Computed values

formula	space group	case	experiment	theory	remark	result
Hf4Zr2CoBi2	Amm2, no. 38	-	-	PBEsol	-	incompressibility 122 GPa
Co4Ni3Ga	I4/mmm, no. 139	biaxially strained by +1% in the (001) plane	-	PBEsol+DMFT	-	maximum PM-phase persistent d-shell moment 0.900 μ_B; maximum instantaneous local moment of a d shell 1.620 μ_B; QP mass enhancement 2.379
La3MnAlS7	P63, no. 173	collinear AFM, moments changing sign from one (0001) plane to the next	-	vdW-DF	doubtful: it includes the strain energy of another functional's geometry	E − E_FM (FM-initialized reference) -121.2 meV per Mn atom
ordered Ge1.5Si1.5C	Pm, no. 6	-	-	r²SCAN	-	density of states within about 0.2 eV of the Fermi energy 0.126 states/eV per atom
Cs2KTiF6	Fm-3m	-2.25% biaxial strain in the (111) plane, other dimensions held	-	r²SCAN	-	mean nearest-neighbor separation 2.262 Å; min. Ti–1NN distance 1.973 Å; longest Ti–neighbour distance in the first coordination sphere 1.973 Å
BaSr2Zn4	Immm, no. 71	-	-	r²SCAN	-	computed VBM–CBM gap 0.00 eV
Rb2GeH5F	I4mm, no. 107	-	-	PBEsol	-	volume per atom 15.2 Å^3/atom
Sr	Im-3m, no. 229	biaxially strained by +1.5% in the (111) plane	unstrained Sr (Fm-3m): volume = 56.32 Å³/atom (diffraction)	LDA	-	volume per atom 49.0 Å^3/atom
YCrRh6	P4/mmm, no. 123	with the lattice vectors of YCrPt6	-	N12	-	magnetic moment 0.00 Bohr magnetons per atom
V3Re2Al	P4/mmm, no. 123	-	-	PBEsol	-	S-wave velocity of the polycrystalline material 3.185 km s⁻¹; θ_D from the mean sound velocity 441.8 K
Nb2Mo5	R-3m, no. 166	-	-	PET-OMat-S (machine-learned potential)	-	incompressibility 229 GPa
MoCr3Al2C2	P3m1, no. 156	biaxially strained by -0.5% in the (10-10) plane	-	r²SCAN	-	volume per atom 11.4 Å^3/atom
Ca6SO2Cl6	P-31m, no. 162	-	-	DD-RSH-CAM	-	computed VBM–CBM gap 6.89 eV
MgZn5S3Te3	P3m1, no. 156	+1.5% uniaxial deformation along [11-20]	-	LDA	doubtful: the gap is so narrow that the bands may be inverted	directionally averaged hole effective mass (harmonic mean) 0.221 m0
KTlGe2H6	Pm, no. 6	-	-	r²SCAN	-	incompressibility 12 GPa
Sr2SnI6	R-3m, no. 166	-	-	rev-vdW-DF2	-	computed lowest direct bandgap 2.054 eV
ordered Cd0.2Hg0.8S	I-4, no. 82	-	-	HSE06	-	volume per atom 26.0 Å^3/atom
CrPtF6	P-1	-	-	HISS	-	maximum local spin moment 2.504 μ_B
C14H20CuF12N2O2	P2/c, no. 13	-	-	HSE06+D3	-	min. N–1NN distance 1.017 Å; longest N–neighbour distance in the first coordination sphere 1.017 Å
Hf2ZrGeO8	C2/m	-	-	MS2	-	m_e* 0.62 m0
Ir7Hg	Fm-3m	-1.5% biaxial strain in the (111) plane, other dimensions held	-	PET-MAD-S 1.6 (machine-learned potential)	-	elastic strain energy 14.41 meV/atom; mean biaxial stress (tension positive) -10.87 GPa
ZrSeTe	C2/m	-	-	r2SCAN+D3(BJ)	-	density of states within about 0.4 eV of the Fermi energy 0.149 states/eV per atom
MnNi5Al4	P4/mmm, no. 123	-	-	LDA	doubtful: it includes the strain energy of another functional's geometry	formation energy from the elements -0.51 eV atom⁻¹
Zr3NiLiCuAl3	P-62c, no. 190	P = 3 GPa	-	r²SCAN	-	a 6.488 Å; c 7.974 Å; density 5.527 g cm⁻³; mean nearest-neighbor separation 2.552 Å; min. Cu–1NN distance 2.503 Å; longest Cu–neighbour distance in the first coordination sphere 2.804 Å